Simulation summary

Formula; Symmetry; Case; Functional; Remark; Result; experimental value
hexagonal GaHfCu2; #194; -; r2SCAN; -; calculated band-gap energy 0.00 eV; -
cubic Ti4Sr3RaO12; #229; (211) surface plane; r2SCAN+rVV10; "from the mean of two faces 0.5 eV apart; about 1.7 eV less on a face of like energy"; "CBM depth below vacuum (semi-local functional) 4.07 eV; ionisation potential from a semi-local functional 6.31 eV"; -
cubic AuTa5S; #216; (111) surface plane; the study of adsorption in BEEF-vdW (on RPBE's structures); -; BEEF-vdW error estimate for E_ads(H) 0.07 eV; -
cubic MoAg2O4; #227; -; r2SCAN; -; average volume per atom 14.3 Å^3/atom; volume = 14.45 Å³/atom (298 K, diffraction)
body-centered cubic Nb; -; (110) surface plane; r2SCAN; on (110), with the saddle 0.48 eV below the gas; ΔE‡_diss from H2O(g) (r²SCAN) 0.00 eV; -
monoclinic AlNiCdO4; #15; -; r2SCAN; the magnetic order is undecided; net magnetic moment μ 0.00 μB per atom; -
rhombohedral Nb3TiO6; #148; -; r2SCAN; -; "elongation of the Wulff shape 1.48; flatness of the minimum-surface-energy crystal shape 1; percentage area of the main crystallographic form in the equilibrium habit 99 %; weighted surface energy γ̄ (Wulff shape) 0.922 J/m^2; formation energy of a 5 nm nanoparticle -2.674 eV/atom"; -
orthorhombic TaHfN2; #57; -; PBEsol; -; "shear elastic modulus 184 GPa; E 462 GPa"; -
monticellite (MgCaSiO4); -; -; G0W0@r2SCAN; -; calculated direct–fundamental quasiparticle gap difference (G₀W₀, electron–hole interaction neglected) 0.00 eV; -
rhombohedral ordered Mg2Ge0.5Si0.5; #166; -; r2SCAN+rVV10; -; net magnetic moment μ 0.00 μB per atom; -
orthorhombic Zn2BaO3; #71; -; r2SCAN; -; B0 128 GPa; -
VP4; C2/c; -; r2SCAN; -; "shear elastic modulus 62 GPa; E 148 GPa"; -
monoclinic ZnTlAsO4; #4; -; r2SCAN; -; B0 42 GPa; -
monoclinic Y2C3N6; #12; (100) surface plane; r2SCAN; -; surface energy 0.47 J/m^2; -
orthorhombic V4SiC2; #63; -; r2SCAN; -; "density 5.59 g/cm^3; formation energy ΔEcp relative to the most competing phases 54 meV/atom; atomisation energy per atom 6.12 eV/atom; total DOS at the Fermi energy 0.53 per eV per atom"; -
orthorhombic Sc5Te3; #62; -; r2SCAN; -; B0 74 GPa; -